* Nb2O3 (space group R-3): DFT (r2SCAN) (remark: without LO-TO splitting) highest optical phonon frequency at Γ 717 cm-1
* chalcopyrite ZnGeSb<sub>2</sub>: r2SCAN+rVV10 (remark: without LO-TO splitting) highest optical phonon frequency at Γ 231 cm-1
* praseodymium iridium oxide Pr<sub>3</sub>IrO<sub>7</sub> (space group Cmcm): PBEsol+U (remark: has imaginary modes; without LO-TO splitting) highest optical phonon frequency at Γ 683 cm-1
* MgVO3 (space group Cmcm): r2SCAN+U (remark: without LO-TO splitting) highest optical phonon frequency at Γ 993 cm-1
* strontium ruthenium oxide SrRu<sub>2</sub>O<sub>6</sub> (space group P6<sub>3</sub>/mcm): DFT (r2SCAN) (remark: without LO-TO splitting) highest optical phonon frequency at Γ 652 cm-1; vs experimental value: SrRu2O6 (layered hexagonal, Ru honeycomb, P-31m): highest zone-centre phonon = 632.5 cm⁻¹ (powder, 300 K, polarized Raman)
* BaInAsO (space group Pmc2<sub>1</sub>): r2SCAN+rVV10 (remark: without LO-TO splitting) highest optical phonon frequency at Γ 476 cm-1
* potassium praseodymium sulfide KPrS<sub>2</sub> (space group R-3m): r2SCAN+rVV10 (remark: without LO-TO splitting) highest optical phonon frequency at Γ 259 cm-1
* RhSi<sub>2</sub>O(PO<sub>4</sub>)<sub>3</sub> (space group P321): DFT (r2SCAN) (remark: without LO-TO splitting) highest optical phonon frequency at Γ 1276 cm-1
* Y<sub>2</sub>ZnSe<sub>4</sub> spinel: r2SCAN+rVV10 (remark: without LO-TO splitting) highest optical phonon frequency at Γ 244 cm-1
* Cu2BeGeSe4 (space group I-42m): DFT (r2SCAN) (remark: without LO-TO splitting) highest optical phonon frequency at Γ 491 cm-1
* YHg intermetallic (space group Pm-3m): DFT (r2SCAN) (remark: without LO-TO splitting) highest optical phonon frequency at Γ 98 cm-1
* aluminum americium tantalum oxide AlAm<sub>2</sub>TaO<sub>6</sub> (space group I4/m): DFT (r2SCAN) (remark: has imaginary modes; without LO-TO splitting) highest optical phonon frequency at Γ 797 cm-1
* yttrium chromium vanadium oxide Y<sub>2</sub>CrVO<sub>8</sub> (space group F222): r2SCAN+U (remark: without LO-TO splitting) highest optical phonon frequency at Γ 910 cm-1
* sodium bismuth plutonium sulfide Na<sub>4</sub>BiPu<sub>3</sub>S<sub>8</sub> (space group R-3m): DFT (r2SCAN) (remark: without LO-TO splitting) highest optical phonon frequency at Γ 260 cm-1
* magnesium nickel oxide Mg<sub>3</sub>NiO<sub>4</sub> (space group Pm-3m): r2SCAN+U (remark: without LO-TO splitting) highest optical phonon frequency at Γ 537 cm-1
* Bi2SF4 (space group P42/mnm): DFT (r2SCAN) (remark: has imaginary modes; without LO-TO splitting) highest optical phonon frequency at Γ 394 cm-1
* MgCl<sub>2</sub>·H<sub>2</sub>O (space group Pnma): r2SCAN+rVV10 (remark: without LO-TO splitting) highest optical phonon frequency at Γ 3660 cm-1
* lithium uranium oxide Li<sub>3</sub>UO<sub>4</sub> (space group I4/mmm): r2SCAN+U (remark: without LO-TO splitting) highest optical phonon frequency at Γ 602 cm-1
* Ag<sub>3</sub>Ga<sub>3</sub>SiSe<sub>8</sub> (space group P-4): r2SCAN+rVV10 (remark: without LO-TO splitting) highest optical phonon frequency at Γ 431 cm-1
* Ba(SCN)Cl·H<sub>2</sub>O (space group Pnma): r2SCAN+rVV10 (remark: without LO-TO splitting) highest optical phonon frequency at Γ 3640 cm-1
* ZnCoP<sub>2</sub>O<sub>7</sub> (space group P2<sub>1</sub>/c): r2SCAN+U (remark: without LO-TO splitting) highest optical phonon frequency at Γ 1228 cm-1
* Na<sub>5</sub>Pr<sub>4</sub>Si<sub>4</sub>O<sub>16</sub>F (space group I-4): DFT (r2SCAN) (remark: without LO-TO splitting) highest optical phonon frequency at Γ 957 cm-1
* barium aluminum arsenide Ba<sub>3</sub>AlAs<sub>3</sub> (space group Cmce): r2SCAN+rVV10 (remark: without LO-TO splitting) highest optical phonon frequency at Γ 341 cm-1
* Ca<sub>2</sub>GaGeN (space group P2<sub>1</sub>/m): DFT (r2SCAN) (remark: without LO-TO splitting) highest optical phonon frequency at Γ 662 cm-1